First-principles data

compound  space group  system  measured  theory  remark  result
BaLa2Ru6Sb6  #69  -  -  DFT-r2SCAN  -  average DOS within approximately ±0.4 eV of the Fermi level 0.478 states/eV per atom; ΔH_mix relative to BaRu2Sb2 (I4/mmm) and LaRu2Sb2 (I4/mmm) 19.17 meV per atom
TaNb7N4  #156  point defect C_{N} (site 2 of 4), 1 of 16 replaced  -  DFT-HSE06  -  average DOS within approximately ±0.4 eV of the Fermi level 0.323 states/eV per atom
Zr5Si2As  #69  point defect Va_{As}⁰, supercell size: 32 atoms  -  TASK  -  average DOS within approximately ±0.4 eV of the Fermi level 0.782 states/eV per atom
PuBi  Fm-3m  -  ordered moment 0.5 μB (for Pu)  PBEsol+SOC  not the ground state  average DOS within approximately ±0.4 eV of the Fermi level 2.788 states/eV per atom; largest local spin magnetic moment μ_spin 4.725 Bohr magnetons; max. abs. orbital moment on a single atom 2.966 Bohr magnetons
MgTi2O4  #160  point defect Se_{O} (site 4 of 4), 1 of 16 replaced  -  DFT (LDA)  -  average DOS within approximately ±0.4 eV of the Fermi level 0.469 states/eV per atom
ZrMnGe2  #129  vanadium-for-Mn substitution, 1 of 8 replaced  -  DFT-PBEsol  doubtful  average DOS within approximately ±0.4 eV of the Fermi level 0.486 states/eV per atom; DOS spin polarization near EF 13.52 %; total magnetization of the cell 13.13 Bohr magnetons; largest local spin magnetic moment μ_spin 2.181 Bohr magnetons
Ca3SnGe5P6  Cm  -  -  r²SCAN+rVV10  -  average DOS within approximately ±0.4 eV of the Fermi level 0.098 states/eV per atom; ΔH_mix relative to CaGe2P2 (R-3m) and CaSn2P2 (R-3m) 6.181 meV per atom
ZrCuAl2  C2/m  neutral Cu-on-Al antisite, 36-atom cell  -  DFT-r2SCAN  -  average DOS within approximately ±0.4 eV of the Fermi level 0.385 states/eV per atom